First-principles data

Q: What does DFT (PBE) give for normal spinel MnGa2O4?
A: The cell volume per atom is 11.1 Å3/atom.

Task: estimate the MACE-MPA-0 (machine-learned potential) result for Cs2HgO2 in No. 139.
Answer: cell volume per atom 29.4 Å3/atom
Measurements on it find a volume of 27.46 Å³/atom (diffraction).

Task: estimate the DFT (PBEsol) result for In4B2P3Sb3 in No. 156.
Answer: cell volume per atom 24.2 Å3/atom

Task: estimate the DFT (PBEsol) result for MgO in Fm-3m (+2% uniaxial strain along [111]).
Answer: cell volume per atom 9.5 Å3/atom
When unstrained MgO (Fm-3m) is measured, the volume is 9.33 Å³/atom (diffraction).

Q: What does DFT (PBE) give for HMnO2 in No. 62 (remark: doubtful: the cell's symmetry or starting geometry may have kept it from a lower structure)?
A: The cell volume per atom is 8.6 Å3/atom.
Experiment gives it a volume of 8.72 Å³/atom (diffraction).

Q: What does DFT (PBE) give for Cu2CrSnS4 in No. 121?
A: The cell volume per atom is 20.7 Å3/atom.

Task: estimate the DFT (PBE) result for Cu2CoSnS4 in No. 42 (under uniaxial strain of +1% in the [001] direction).
Answer: cell volume per atom 20.1 Å3/atom
As measured, unstrained Cu2CoSnS4 (I-42m) has a volume of 19.63 Å³/atom (diffraction).

Q: What does MACE-MPA-0 (machine-learned potential) give for gamma-Zn3P2O8 in No. 14?
A: The cell volume per atom is 12.9 Å3/atom.
In experiments on Zn3P2O8 (C2/c), the volume is 12.80 Å³/atom (diffraction).